Calculated properties

According to PET-MAD-S 1.6 (machine-learned potential), ZrW2N3 (space group R32) has a cell volume per atom of 10.7 Å3/atom.
In the lab, unstrained FeGe (P213) shows a volume of 12.89 Å³/atom (diffraction). At the r²SCAN+rVV10 level, B35 FeGe (under uniaxial strain of -1.2% in the [1-100] direction) shows a cell volume per atom of 14.5 Å3/atom.
According to MS-B86bl, Rh2CuAl (space group P4mm) has a formation energy of -0.34 eV atom⁻¹.
According to HISS, TaV2 Laves phase (space group Fd-3m) (under uniaxial strain of -2% in the [110] direction) has a density of states N(E) averaged over approximately E_F ± 0.2 eV of 0.952 states/eV per atom, a strain energy E_s of 0.034 meV atom⁻¹ and an axial stress under uniaxial loading (tensile positive) of -0.908 GPa.